Calculated properties

Formula; Symmetry; System; Functional; Remark; Result; experiment
Pb2ZnSe2Te; I-4m2, no. 119; -; SevenNet-0 (machine-learned potential); -; volume 36 Å³/atom; -
TaNb2MoC4; Cm, no. 8; -; PET-OMat-S (machine-learned potential); -; lowest optical phonon at the zone centre (negative if imaginary) 58.25 cm⁻¹; -
Au3CoIn2; P3m1, no. 156; -; PET-OMat-S (machine-learned potential); -; formation energy 0.1 eV/atom; -
hexagonal diamond silicon; P63/mmc, no. 194; -; GFN1-xTB (tight binding); -; volume 22 Å³/atom; Si (Fd-3m): volume 20.02 Å³/atom (diffraction)
Pb3S2Te; P-3m1; P3m1 order with 33% unlike pairs; TPSS; -; calculated band gap 0.5 eV; -
HfNi2Al5; I4/mmm, no. 139; -; HSE06; -; volume 14 Å³/atom; -
Mg2RhCuO6; R3; +2% uniaxial strain along [11-20]; SevenNet-l3i5 (machine-learned potential); -; "energy relative to the unstrained cell 1.587 meV/atom; uniaxial stress, positive in tension 2.500 GPa"; -
Sr3SnSe; Pm-3m, no. 221; -; GGA-PBEsol; -; "shear modulus (Hill average) 19.68 GPa; Young's modulus (Hill average) 48.63 GPa; elastic constant C11 83.37 GPa; elastic constant C12 4.32 GPa; elastic constant C44 11.84 GPa; Poisson's ratio (Hill average) 0.236"; -
Pd8Se7S; P1; at 4.5 GPa; BEEF-vdW; -; calculated band gap 0.0 eV; -
In4Ga2Se5S; P3m1; at 6 GPa; MS-B86bl; -; electron effective mass 0.12 m_e; -
Rb2CdGeSe4; I-4, no. 82; -; PET-MAD-S 1.6 (machine-learned potential); -; "shear modulus (Hill average) 7.14 GPa; Young's modulus (Hill average) 19.49 GPa; elastic constant C11 54.91 GPa; elastic constant C12 20.13 GPa; elastic constant C13 16.41 GPa; elastic constant C33 22.81 GPa"; -
NpAsTe; P4/nmm, no. 129; -; HSE06; -; magnetic moment 1.2 μB/atom; -
Mg2BiPO6; Cmcm, no. 63; -; r²SCAN; -; formation energy -2.5 eV/atom; -
UCuAs2; P4/nmm, no. 129; -; r²SCAN; -; magnetic moment 0.6 μB/atom; saturation moment per atom 0.3175 μB (single crystal, magnetisation)
Pb5CdSe3Te3; P3m1; -; PET-MAD-S 1.6 (machine-learned potential); -; volume 31 Å³/atom; -
TaAlCo3Ni; R3m, no. 160; -; EAM (force field); -; lowest optical phonon at the zone centre (negative if imaginary) 39.65 cm⁻¹; -
C4H10N12O8; C2/c, no. 15; under 3 GPa; rVV10; -; electron effective mass 7.70 m_e; -
Sc2Pd4ZnIn; R-3m, no. 166; -0.75% isotropic strain within the (11-20) plane; r²SCAN; -; "density of states within about 0.2 eV of the Fermi level 0.506 states/eV per atom; energy relative to the unstrained cell 1.259 meV/atom; mean in-plane stress, positive in tension -1.591 GPa"; -
Mo4AgGeC2; P-6m2, no. 187; -; RPA@r²SCAN; -; formation energy 0.0 eV/atom; -
Ni7Si; Fm-3m, no. 225; -1.2% strain applied along the [111] axis; PBEsol+DMFT; -; "largest lasting moment of a d shell in the paramagnet 0.258 μB; largest instantaneous moment of a d shell 1.042 μB; mass enhancement of the quasiparticles 1.836"; -
SnIrF6; R-3, no. 148; in the PbIrF6 lattice; r²SCAN; -; "density of states within about 0.2 eV of the Fermi level 0.172 states/eV per atom; spin polarisation near the Fermi level 25.50 %; largest spin moment on one atom 0.297 μB"; -
Fe2Ni9Sn; P4/mmm, no. 123; -; GGA-PBEsol; -; lowest optical phonon at the zone centre (negative if imaginary) 102.3 cm⁻¹; -
Ag2HfSO6; R3, no. 146; -; r²SCANh; -; calculated band gap 2.0 eV; -
PdCuIn2; P-6m2, no. 187; -; LDA; doubtful; mean Fermi velocity 6.726 10⁵ m/s; -
CuTeAsSe; R3m, no. 160; -; GGA-PBEsol; -; volume 25 Å³/atom; -
Al2GaP2As; I4mm, no. 107; +1% isotropic strain within the (110) plane; HSE03; -; density of states within about 0.2 eV of the Fermi level 0.349 states/eV per atom; -
Cd2Hg2SSe3; P3m1; -; Stillinger-Weber (force field); -; "shear modulus (Hill average) 26.15 GPa; Young's modulus (Hill average) 67.70 GPa; elastic constant C11 91.70 GPa; elastic constant C12 37.63 GPa; elastic constant C13 34.74 GPa; elastic constant C33 96.90 GPa"; -
WMoCo; P3m1, no. 156; -; mBEEF; -; magnetic moment 0.5 μB/atom; -
Ni5AgIn9; P31m, no. 157; +2% isotropic strain within the (0001) plane; HSE06; doubtful; energy relative to the unstrained cell 8.656 meV/atom; -
NbFeBC; P4/nmm; on the lattice of HfFeBC; GGA-PBEsol; -; magnetic moment 0.4 μB/atom; -
PdIr2Si2; P-3m1; -; TM; -; density of states within about 0.2 eV of the Fermi level 0.554 states/eV per atom; -
Y2Ni2Ga3; C2/m; -; r²SCAN; -; volume 17 Å³/atom; -